First-principles data

Crystal & Symmetry & Case & Theory & Remark & Electron affinity χ [eV] & experiment \\
\hline
GaP & - & (11-20) slab, ≈8-Å-thick layer & PBE+D3 & - & 3.69 & - \\
zinc blende CdS & F-43m, #216 & (110)-oriented surface, 10.4 Å thick layer & PBE+D3 & - & 4.40 & CdS (P63mc): electron affinity 4.66 eV (photoemission ionisation energy minus band gap) \\
In5P2AsSb2 & R3m & (11-20) surface, 6.5 Å film & r2SCAN & - & 4.41 & - \\
Bi2Te3 & - & two-dimensional crystal & HSEsol & - & 4.55 & - \\
HfZr3Se8 & P-3m1, #164 & two-dimensional crystal, 2-layer & PBE0@PBE & - & 4.51 & - \\
GeSiO4 & Pc, #7 & (010)-oriented surface, 14.1 Å thick layer & HSE06@PBE & - & 4.50 & - \\
MnSb2F12 & - & two-dimensional crystal & PBEsol+U & - & 5.91 & - \\
GeSb2Se2Te2 & - & two-dimensional crystal & LDA & doubtful & 5.28 & - \\
In3Ga2As5 & Cm & (11-20) surface, 8.4 Å film & PBEsol & - & 3.98 & - \\
Li3Bi & - & (0001) slab, ≈8-Å-thick layer & PBE & - & 2.15 & - \\
K2PbSiTe4 & C2/m, #12 & (010)-oriented surface, 8.4 Å thick layer & WC & - & 2.96 & - \\
LuCuNI & P3m1, #156 & (11-20)-oriented surface, 5.6 Å thick layer & PBEsol & - & 2.82 & - \\
BiInS3 & P21/m, #11 & (010)-oriented surface, 7.7 Å thick layer & optB88-vdW & - & 3.99 & - \\
zinc blende AlN & - & (110)-oriented surface, 6.2 Å thick layer & LAK & - & 2.92 & AlN (phase not stated): electron affinity 1.9 eV (clean surface, approximate) \\
Ge2SSe & Pmc21 & sheet, 4 layers & PBEsol & doubtful & 3.99 & - \\
Li2CaSiO4 & I-42m, #121 & (100)-oriented surface, 12.6 Å thick layer & SCAN & doubtful: the cell may not be fully relaxed & 2.84 & - \\
PbPTe3 & R-3, #148 & two-dimensional crystal, 2-layer & r2SCAN+rVV10 & - & 4.08 & - \\
HfZrO4 & Cmmm & (010) surface, 13.8 Å film & PBE & - & 3.84 & - \\
Al5P4As & I-4 & (100) surface, 4.4 Å film & LDA & - & 4.62 & - \\
wurtzite HgS & P63mc, #186 & (10-10)-oriented surface, 3.6 Å thick layer & r2SCAN+D4 & - & 4.42 & - \\
rutile TiO2 & P42/mnm & (100) surface, 9.2 Å film & PBEsol & - & 5.24 & TiO2 (rutile, P42/mnm): electron affinity 3.9 eV (approximate) \\
WS3 & P4/ncc, #130 & two-dimensional crystal, 1 monolayer & r2SCAN+D3(BJ) & - & 4.67 & - \\
HfTiO4 & P21/m, #11 & (010)-oriented surface, 7.7 Å thick layer & HSE06 & - & 2.97 & - \\
InGaS2 & Pmn21, #31 & (100)-oriented surface, 3.8 Å thick layer & rev-vdW-DF2 & - & 4.44 & - \\